[r2SCAN] SrRhTeO6 (P312), (10-10) surface, ending in half a plane of SrO2 over Te: work function = 4.77 eV
[r2SCAN+rVV10] TiTe₅(041) surface (Cmcm, #63), terminated by Te over Te, a half layer of Ti, Te, 2 Te, Te and 2 Te: work function = 4.66 eV
[r2SCAN with HSE06 band edges] Mg₄TiN₄ (P1̄, #2), antisite magnesium on the titanium sublattice (Mg(Ti)) (remark: further charges may be stable): emission width at 300 K (hole capture at charge -2) = 0.45 eV
[r2SCAN+rVV10 with HSE06 band edges] ordered AlSb₀.₇₅As₀.₂₅ (P4̄3m, #215), antisite antimony on the aluminum sublattice (Sb(Al)) (remark: further charges may be stable): unpaired electrons (charge +2) = 0.00, unpaired electrons (charge +1) = 1, unpaired electrons (charge 0) = 0.00
[r2SCAN+rVV10 with HSE06 band edges] KCuS (Pnma, #62), nitrogen-on-sulfur substitution (N(S)), at the allowed chemical potentials that minimize its formation energy: formation energy with Fermi level in mid gap = 3.03 eV
[r2SCAN+rVV10 with HSE06 band edges] CsAgO (I4/mmm, #139), nitrogen-on-oxygen substitution (N(O)): unpaired electrons (charge 0) = 1, unpaired electrons (charge -1) = 0.00
[r2SCAN] half-Heusler LiAlSi(110) surface, terminated by LiAlSi over LiAlSi, from the bulk band edges: electron affinity = 3.54 eV
[r2SCAN] BaMoₓW₁₋ₓO₄ (x = 0.75) (I4₁/a, #88), random alloy: volume = 16.8 Å³/atom
[r2SCAN] monoclinic Ba₂TiO₄(001) surface, terminated by Ba over O, from the bulk band edges: ionization energy = 4.36 eV
[HSE06] Sr₂SnS₅(100) surface (P2₁2₁2, #18), terminated by a half layer of Sr₂S₂ over S, from the bulk band edges: ionization energy = 5.05 eV
[r2SCAN+rVV10] AgInSeS(110) surface (Cc, #9), terminated by S over In, S and In and, on the other side, terminated by Ag over Se: mean surface energy = 0.52 J/m², mean tensile surface stress averaged over directions = 0.0 N/m
[r2SCAN with HSE06 band edges] Ba₂Zr₇O₁₆ (R3̄, #148), aluminum-on-zirconium substitution (Al(Zr)), 18f (0.0, 0.37, 0.88) (remark: further charges may be stable): emission width at 300 K (electron capture at charge 0) = 0.84 eV
[r2SCAN] perovskite CuSeO3 (Pnma), (110) surface, ending in O over Se, O, O and 2 Cu: moment within spheres of topmost atoms (Cu) = 0.62 μB
[HSE06] Na₂Mn₃Cl₈(112̄3) surface (R3̄m, #166), terminated by 0.5 Cl (out of 2 Cl) over a half layer of Mn, 1.5 Cl (out of 2 Cl) and Cl, from the bulk band edges: ionization energy = 7.62 eV
[r2SCAN] NbFe₆Ge₆ (P6/mmm, #191), neutral niobium monovacancy (V(Nb)), Nb-rich conditions: unrelaxed formation energy = 1.60 eV, change of net moment = 0.0 μB
[r2SCAN+rVV10 with HSE06 band edges] Ba₃Sr₃Sb₂N₂ (P6₃/mmc, #194), barium monovacancy (V(Ba)), at the allowed chemical potentials that minimize its formation energy: formation energy with Fermi level at valence band top (charge +1) = 1.87 eV, formation energy with Fermi level at valence band top (charge -2) = 2.65 eV
[r2SCAN] Tm₆Ni₂Ga(011) surface (Immm, #71), terminated by a half layer of Ga over Tm: outer atoms move out from slab middle (Ga) = -0.52 Å
[r2SCAN] SrCu2Sb2 (P4/nmm), neutral Sb vacancy, site 2b at 0.75 0.25 0.5, Sb-rich: defect formation energy = 0.46 eV
[r2SCAN with HSE06 band edges] Cu3VSe4 (P-43m), interstitial V, in the growth that favours it most (remark: further charges may be stable): formation energy with Fermi level in mid gap = 2.25 eV
[HSE06] monoclinic HfO₂, copper–carbon defect pair (Cuᵢ–C(O)) (remark: a level of C_O–Cu_i may be missing): binding energy (positive if they attract) (C_O(-1) + Cu_i(+1) → C_O–Cu_i(0)) = 1.72 eV, binding energy (positive if they attract) (C_O(-2) + Cu_i(+1) → C_O–Cu_i(-1)) = 1.80 eV
[r2SCAN+U] double perovskite Ba2MnWO6 (Fm-3m): energy above hull = 0.0 meV/atom, density = 7.28 g/cm³
[HSE06] AgInSe0.5S1.5 (I-42d), random alloy: theoretical band gap = 1.33 eV
[r2SCAN] CuAlₓFe₁₋ₓS₂ (x = 0.75) (I4̄2d, #122), random alloy: energy of formation = -0.86 eV/atom
[r2SCAN] Sr₃B₂S₆(101̄) surface (C2/c, #15), terminated by S over Sr: outer atoms move out from slab middle (S) = 0.06 Å
[HSE06] wurtzite BeO(112̄0) surface (P6₃mc, #186), terminated by BeO over BeO, from the bulk band edges: electron affinity = -1.16 eV; vs measured: BeO (P63mc): electron affinity = 1.5 eV
[r2SCAN with HSE06 band edges] B3 BeTe, magnesium-on-beryllium substitution (Mg(Be)), at the allowed chemical potentials that minimize its formation energy: formation energy with Fermi level at valence band top (charge 0) = 0.73 eV
[HSE06] CdS(101̄4) surface (R3m, #160), terminated by Cd over S, from the bulk band edges: electron affinity = 4.79 eV; vs measured: CdS (P63mc): electron affinity = 4.8 eV (single crystal, photoemission)
[HSE06] NdBi₂O₄I (P4/mmm, #123), antisite oxygen on the iodine sublattice (O(I)) (remark: 4f levels left out): transition level above valence band (+1/-1) = 0.90 eV, transition level below conduction band (+1/-1) = 1.15 eV
[r2SCAN] alpha-CeIr₂Si₂(101) surface, terminated by a half layer of Ce over Ir: surface energy = 1.93 J/m2
[r2SCAN] SrAgAl₆(001) surface (P4/mmm, #123), terminated by a half layer of Sr over Al: work function = 3.07 eV
[r2SCAN+U] GaVO₃(0001) surface (P6₃/mmc, #194), terminated by a half layer of GaO over O: tensile surface stress averaged over directions = 5.5 N/m
[HSE06] Cu₂InAlSeS₃(100) surface (P1, #1), terminated by S over Al, from the bulk band edges: ionization energy = 6.10 eV